KHSe (R3m) by r2SCANh => computed smallest direct gap 3.885 eV
orthorhombic LaLuO3, +1% axial strain in the [100] direction by HSE06 => computed smallest direct gap 6.356 eV; vs lab value: LaLuO3 (Pnma): optical gap = 5.6 eV (at an unstated temperature, on a single crystal)
CsI2 (C2/m) by HSE06 => computed smallest direct gap 2.630 eV
InGa2BP4 (Pm), on the lattice of InGa2BAs4 by r2SCAN => computed smallest direct gap 0.507 eV
Na2HgSiS3Se (Cm), cell parameters taken from Ag2HgSiS3Se by GW (G0W0@PBE) => computed smallest direct gap 2.788 eV
Rh2O3(II)-type In2O3, -0.75% axial strain in the [010] direction by LDA => computed smallest direct gap 0.878 eV; vs lab value: unstrained In2O3 (Ia-3): band gap = 2.6 eV
SiSn (Imm2), -3% uniaxial strain along [001] by Hartree-Fock => computed smallest direct gap 5.082 eV
coesite (SiO2) by B3LYP => computed smallest direct gap 8.243 eV; vs lab value: SiO2 (P42/mnm): optical gap = 8.75 eV (single crystal, 290 K, optical absorption threshold)
orthorhombic CdP2 by HSE06 => computed smallest direct gap 2.470 eV; vs lab value: CdP2 (P43212): band gap = 2.06 eV (single crystal, 300 K)
SrCaAgAs (F-43m) by evGW0@r2SCAN (remark: doubtful: the gap is so narrow that the bands may be crossed or inverted) => computed smallest direct gap 0.110 eV
SrMg5Sb4 (P-3m1) by LDA => computed smallest direct gap 1.255 eV
GeInF5 (C2/c), cell parameters taken from GeBiF5 by PBEsol => computed smallest direct gap 3.150 eV
ordered Mg0.5Zn0.5S (P3m1), 4 GPa by HSE06 => computed smallest direct gap 3.793 eV
ZrCl3Br (Pmn21), cell parameters taken from SnCl3Br by TASK => computed smallest direct gap 4.922 eV
In4Ga2P3As3 (P3m1), at 4 GPa by evGW0@r2SCAN => computed smallest direct gap 1.133 eV
RbMg4P2As (P4/mmm), uniaxially strained by +3.6% along [100], zero transverse strain by HSE06 => computed smallest direct gap 2.057 eV, energy relative to the unstrained cell 8.750 meV/atom, uniaxial stress, positive in tension 3.016 GPa